We ran PBEsol on In4SiS3 in Pmmm (remark: doubtful: it relaxed to a cell whose proportions differ from the given one's by over 8%) and found that its average volume per atom is 21.4 Å³ per atom.
When tetragonal CS2 in P42/mnm is calculated with r2SCAN+D3(BJ), the B0 is 5 GPa.
When tetragonal Cs2CrF5 in P4/mmm is calculated with r²SCAN (remark: doubtful), the reciprocal of the direction-averaged inverse hole effective mass is 7.684 m0.
We ran PBEsol on orthorhombic ZrTe3Se in Ama2 and found that its average volume per atom is 28.5 Å³ per atom.
We ran SevenNet-l3i5 (machine-learned potential) on orthorhombic ordered Mg0.5Hg0.5O in Pmmn and found that its isotropic shear modulus μ (Hill approximation) is 29.42 GPa, its Hill Young's modulus EH is 80.29 GPa, its ν (Hill average) is 0.364, its vL (polycrystal) is 4.062 km s⁻¹, its polycrystalline transverse sound velocity is 1.876 km s⁻¹ and its Debye temperature from elastic constants is 269.3 K.
When monoclinic ScIn3Se4Te2 in Cm is calculated with PET-OMat-S+D3(BJ) (machine-learned potential), the isotropic shear modulus μ (Hill approximation) is 14.69 GPa, the Hill Young's modulus EH is 38.68 GPa and the ν (Hill average) is 0.317.
We ran r²SCAN on orthorhombic Mg2CdY3Cu3 in Amm2 (under biaxial strain of -0.75% in the (001) plane) and found that its longest Y–neighbour distance in the first coordination sphere is 3.358 Å and its strain along the (001) plane normal is 0.735 %.
We ran r²SCAN on tetragonal Sr2Zn3Ga4Si in P-4m2 (under biaxial strain of +0.8% in the (001) plane) and found that its lattice parameter along the a axis is 4.354 Å, its unit cell dimension c is 10.70 Å, its crystallographic density Dx is 5.554 g/cc, its average nearest-neighbor distance is 2.711 Å, its shortest Ga–neighbor distance in the first coordination shell is 2.523 Å and its longest Ga–neighbour distance in the first coordination sphere is 2.596 Å.
When tetragonal HfFeSi in P4/nmm is calculated with HSE06, the average DOS within approximately ±0.2 eV of the Fermi level is 0.322 states/eV per atom, the isotropic shear modulus μ (Hill approximation) is 101.0 GPa, the Hill Young's modulus EH is 249.8 GPa, the second-order elastic constant C11 is 310.1 GPa, the second-order elastic constant C12 is 97.00 GPa and the second-order elastic constant C13 is 85.88 GPa.
When orthorhombic WNb in Cmme is calculated with WC, the average DOS within approximately ±0.2 eV of the Fermi level is 0.662 states/eV per atom and the average vF is 6.080 10⁵ m/s.
We ran r²SCAN on trigonal Mo2TiSiC4 in P3m1 and found that its ΔHf is 0.09 eV per atom.
We ran LDA on Ba2Pt4CuGe3 in P-4m2 (remark: doubtful: it includes the strain energy of another functional's geometry) and found that its ΔHf is -0.67 eV per atom.
We ran r²SCAN on VAu2 in P6/mmm (remark: not the ground state; doubtful) and found that its ΔHf is 0.11 eV per atom.
We ran PBEsol on ilmenite CdSnO3 in R-3 (-1.2% uniaxial strain parallel to [1-100]) and found that its conduction-band effective mass is 0.17 m0.
When cubic LaMn2 in Fd-3m (in the unit cell of LaAl2) is calculated with PBEsol, the magnetic moment is 2.01 μB/atom.
When cubic YAgCuZn in F-43m is calculated with PBEsol, the crystallographic density Dx is 7.684 g/cc, the average nearest-neighbor distance is 2.838 Å, the lattice parameter along the a axis is 6.554 Å and the ⟨dNN⟩ (Zn site, 8-fold coordination) is 2.838 Å.
When tetragonal Sr2Pd3ZnGe4 in P-4m2 (uniaxially strained by +1% along [001], zero transverse strain) is calculated with HSE06, the average DOS within approximately ±0.2 eV of the Fermi level is 0.372 states/eV per atom, the strain energy per atom is 0.809 meV atom⁻¹ and the uniaxial tensile stress (negative in compression) is 1.158 GPa.
When rhombohedral Ta8NiC4S8 in R-3m (under biaxial strain of +1% in the (0001) plane) is calculated with PBEsol, the lattice parameter along the a axis is 6.589 Å, the unit cell dimension c is 24.90 Å, the crystallographic density Dx is 9.636 g/cc, the average nearest-neighbor distance is 2.291 Å, the shortest S–neighbor distance in the first coordination shell is 2.359 Å and the longest S–neighbour distance in the first coordination sphere is 2.518 Å.
We ran PBEsol on trigonal HfTaSi2C4 in P3m1 and found that its average DOS within approximately ±0.2 eV of the Fermi level is 0.372 states/eV per atom.
When V2W2S7Te in P3m1 (on the lattice of Nb2W2S7Te) is calculated with PBEsol+DMFT, the computed Eg is 0.00 eV.
When orthorhombic Mg2AgF5 in Cmcm (under biaxial strain of +1% in the (001) plane) is calculated with r2SCAN+D4, the computed minimum direct energy gap is 2.775 eV.
We ran r²SCAN on tetragonal Ti6CoPt in I4/mmm and found that its average DOS within approximately ±0.2 eV of the Fermi level is 1.126 states/eV per atom.
We ran r²SCAN on orthorhombic V2CuGa in Ama2 and found that its average volume per atom is 13.3 Å³ per atom.
We ran PBEsol on rhombohedral GeSi4C2 in R3m (under biaxial strain of +1.5% in the (0001) plane) and found that its average DOS within approximately ±0.4 eV of the Fermi level is 0.192 states/eV per atom and its mean biaxial stress (tension positive) is 2.192 GPa.
We ran MACE-MPA-0 (machine-learned potential) on YTaO4 in I41/a (at 20 GPa) and found that its average volume per atom is 11.3 Å³ per atom. Experiment gives YTaO4 (P2/c) at ambient pressure a volume of 12.21 Å³/atom (diffraction).
We ran PBEsol on Pb3STeSe in C2/m (+1.2% biaxial strain in the (100) plane) and found that its average volume per atom is 29.3 Å³ per atom.
When Pb5SiC4 in R3m is calculated with MS-PBEl (remark: doubtful: it includes the strain energy of another functional's geometry), the ΔHf is 0.82 eV per atom.
When SrPd2ZnAl in I-4m2 is calculated with TM, the average volume per atom is 19.6 Å³ per atom.
When monoclinic ScTaCoSi2 in C2/m (under 4 GPa pressure) is calculated with r²SCAN, the lattice parameter along the a axis is 9.436 Å, the b is 3.848 Å, the unit cell dimension c is 9.037 Å, the crystallographic density Dx is 7.872 g/cc, the average nearest-neighbor distance is 2.386 Å and the shortest Co–neighbor distance in the first coordination shell is 2.203 Å.
When orthorhombic Rb2Li2ZrS4 in C222 is calculated with PET-MAD-S 1.6+D3(BJ) (machine-learned potential), the lowest ω_opt(Γ) (< 0 if imaginary) is 31.68 1/cm.
We ran PBEsol on tetragonal K3NiO2 in P42/mnm ((110)-plane biaxial strain: -3%, cell clamped out of plane) and found that its spin polarization around the Fermi energy is -98.05 %, its maximum atom-resolved spin moment is 0.751 μ_B, its strain energy per atom is 10.98 meV atom⁻¹ and its mean biaxial stress (tension positive) is -2.911 GPa.
When Lu2IrCo in P4/mmm is calculated with LDA (remark: doubtful: the smearing may have much effect on the result), the magnetic moment is 0.00 μB/atom.